DFT results

* AlTi₂C in R3m, no. 160: HSE12 theoretical band-gap energy 0.00 eV [experiment: AlTi2C (MAX phase, P63/mmc): band gap 0 eV (a metal, no gap)]
* Hf3NbC4 in Pm-3m: r2SCAN theoretical band-gap energy 0.00 eV
* ZnO in F-43m: HSE06 theoretical band-gap energy 2.35 eV [experiment: band gap 3.27 eV (zinc blende)]
* Ti₂TaHfN₄ in Pmmm, no. 47: BLYP theoretical band-gap energy 0.00 eV
* SnSi₂ in C2/m, no. 12: HSE06 theoretical band-gap energy 0.76 eV
* Mg6GeO8 in Fm-3m, -3% biaxial strain in the (001) plane: HSE06 theoretical band-gap energy 6.41 eV
* Zn₂CaSrCl₈ in I4̄, no. 82: HSE06 theoretical band-gap energy 5.94 eV
* Pt₂TiSe₆ in P3̄m1, no. 164: optB86b-vdW theoretical band-gap energy 0.00 eV
* Au₂RbPTe₄ in I222, no. 23: HISS+SOC theoretical band-gap energy 1.40 eV
* GeSi4C5 in Imm2: DD-r2SCANH theoretical band-gap energy 2.52 eV
* Mn4HgSeTe4 in I-4, on the lattice of Cd4HgSeTe4: HSE06 theoretical band-gap energy 1.21 eV
* tetragonal YLiO₂: PBEsol theoretical band-gap energy 4.29 eV
* Cs3CuF6 in P-1, at 4 GPa: HSE06 theoretical band-gap energy 3.94 eV
* Al₂Ga₃P₂Sb₃ in R3m, no. 160: OFR2 theoretical band-gap energy 0.00 eV
* GeCl2 in P212121: HISS theoretical band-gap energy 3.71 eV
* MgY3C in Pm-3m, +2% uniaxial strain along [110]: r2SCAN theoretical band-gap energy 0.00 eV
* SnZnHfSc in P4mm, no. 99: HISS theoretical band-gap energy 0.00 eV
* calcium magnesium silicide in F4̄3m, no. 216: HLE17 theoretical band-gap energy 1.26 eV [experiment: CaMgSi (Pnma): band gap 0.26 eV (photoemission)]
* Co₄RhNb in F4̄3m, no. 216: r2SCAN+SOC theoretical band-gap energy 0.00 eV
* InZr₂N in R3̄m, no. 166: SCAN theoretical band-gap energy 0.00 eV
* ordered Sr₀.₅Ca₀.₅O in I4₁/amd, no. 141: evGW0@PBEsol theoretical band-gap energy 5.82 eV
* CoMn in P4/mmm: HSE06 theoretical band-gap energy 0.00 eV
* Al3As2Sb in I-4m2, +1.5% biaxial strain in the (110) plane: mTASK theoretical band-gap energy 2.17 eV
* Nb₂HfSe₆ in P3̄1m, no. 162: HSE06+D3(BJ) theoretical band-gap energy 0.00 eV